First-principles data

formula, space group, case, measured, theory, remark, highest Γ-point phonon frequency [cm^-1]
ZrNi2Si2, #139, -, -, GGA-PBEsol, without LO-TO splitting, 500
BaO3, #41, at 10 GPa, -, r²SCAN, without LO-TO splitting, 958
3R-MoS2, R3m, -, "MoS2 (P63/mmc): highest zone-centre phonon 470 cm⁻¹ (300 K, infrared reflectivity)", r2SCAN+D3(BJ), without LO-TO splitting, 471
Ba2TiTaO6, #123, -, -, MACE-MPA-0 (machine-learned potential), without LO-TO splitting, 556
SrSnO3, Pm-3m, at 10 GPa, -, GGA-PBEsol, without LO-TO splitting, 776
LaInSi2, #164, "under biaxial strain of -4.5% in the (11-20) plane, other dimensions fixed", -, r²SCAN, without LO-TO splitting, 354
CoPd3, #221, -, -, HSE, without LO-TO splitting, 220
ZrTiSi2O8, Immm, -, -, GGA-PBEsol, without LO-TO splitting, 858
Nb2C (niobium hemicarbide), #164, uniaxial strain ε = -3.6% along [0001], -, HSE, without LO-TO splitting, 655
TiNb4CN4, P3m1, -, -, MACE-MPA-0 (machine-learned potential), without LO-TO splitting, 548
Be2SnSiAs4, #82, "under biaxial strain of +1.6% in the (110) plane, other dimensions fixed", -, HSE, without LO-TO splitting, 530
Na2TlPO4, #121, -, -, SevenNet-l3i5+D3(BJ) (machine-learned potential), without LO-TO splitting, 941
Ca2PbI6, #12, -, -, r2SCAN+rVV10, without LO-TO splitting, 203
Be3ZnSeTe3, Pm, -2% biaxial strain in the (100) plane, -, GFN1-xTB (tight binding), without LO-TO splitting, 678
VIr2Zn, #123, -, -, HSE, without LO-TO splitting, 305
TiNbAl, #44, -, -, GGA-PBEsol, without LO-TO splitting, 327